PtCu2Al3 [Cmmm] | SCAN+rVV10 | volume 13.1 Å³ per atom
Cu2Ti [No. 129] | DFT (r2SCAN) | density of states within about 0.2 eV of the Fermi energy 0.497 states/eV per atom | ħω_p (directional average) 4.162 eV | intraband plasma energy for polarisation parallel to the basal plane 4.411 eV | unscreened plasma frequency along c 3.613 eV | product of resistivity and electron mean free path, averaged over directions 12.62 10⁻¹⁶ Ω m² | bulk resistivity × MFP, basal plane 11.70 10⁻¹⁶ Ω m²
Cd4SSe2Te [No. 160] | rSCAN | density of states within about 0.2 eV of the Fermi energy 0.138 states/eV per atom
Ag2HPS4 [No. 1] | DFT (r2SCAN) (remark: doubtful) | conduction-band effective mass 0.65 m_e
AlF6NaRb2 [No. 225], on the lattice of K2NaAlF6 | mBJ | calculated minimum direct band gap 11.22 eV
Ga3O8ScZn2 [No. 166], on the lattice of Zn2AlGa3O8 | DFT (r2SCAN) (remark: without LO-TO splitting) | highest optical phonon frequency at Γ 744 cm⁻¹
Mn2CoIn [F-43m], -1.5% biaxial strain in the (111) plane, other dimensions held | CHGNet 0.3.0 (machine-learned potential) (remark: not the ground state; without LO-TO splitting) | highest optical phonon frequency at Γ 211 cm⁻¹
N2SiZn [No. 166] | DFT (PBEsol) | lowest optical phonon frequency at Γ (imaginary shown as negative) 96.12 cm⁻¹ | average electronic part of the relative permittivity 6.745 | zero-frequency electronic refractive index (directional average) 2.597 | refractive index difference ne − no 0.157 [experimental value: N2SiZn (Pna21): refractive index 2.18 (film, at 676.4 nm, in the basal plane, TM guided mode, assumed to be n_y)]
Hf2PdW [No. 123], +1.5% uniaxial strain along [110] | BEEF-vdW | density of states within about 0.2 eV of the Fermi energy 0.704 states/eV per atom | mean Fermi velocity ⟨vF⟩ 4.255 10⁵ m/s | energy relative to the unstrained structure 2.425 meV atom⁻¹ | axial stress under uniaxial loading (tensile positive) 2.767 GPa
CSi3 [No. 44], -1.5% biaxial strain in the (001) plane | DFT (r2SCAN) (remark: without LO-TO splitting) | highest optical phonon frequency at Γ 689 cm⁻¹
InSb, +1.2% uniaxial strain along [110] | DFT (PBEsol) (remark: without LO-TO splitting) | highest optical phonon frequency at Γ 175 cm⁻¹ [experimental value: unstrained InSb (zincblende, F-43m): highest zone-centre phonon 179.6 cm⁻¹ (300 K, polarized micro-Raman)]
InMgRbSr [No. 216] | PET-OMat-S (machine-learned potential) (remark: without LO-TO splitting) | highest optical phonon frequency at Γ 123 cm⁻¹